* CaZnP(001) surface (C2/m, No. 12), slab thickness = 12.5 Å: rSCAN (remark: doubtful: it includes the strain energy of another functional's geometry) surface energy 0.55 J/m2
* chalcopyrite-type zinc germanium phosphide, cadmium substitutional on zinc, sublattice concentration 1/10: HSE06 computed widest gap near the Fermi level 1.948 eV, computed gap between filled and empty levels 1.948 eV; vs experiment: undoped ZnGeP2 (I-42d): band gap = 2.05 eV (experimental pseudodirect gap quoted from Landolt-Börnstein)
* Sn2SiGeN4 (Cm, No. 8): LDA (remark: doubtful: it includes the strain energy of another functional's geometry) energy of mixing from SnGeN2 and SnSiN2 in the Ima2 structure 1.337 meV/atom
* YSc4AlN6 (C2/m), neutral Al-on-Sc antisite (site 2 of 2), 36-atom cell: DD-r2SCANH (remark: doubtful: the cells may differ in a second way, such as a distortion that only some of them made, so their differences needn't come from the stated change) computed widest gap near the Fermi level 1.509 eV, computed gap between filled and empty levels 1.509 eV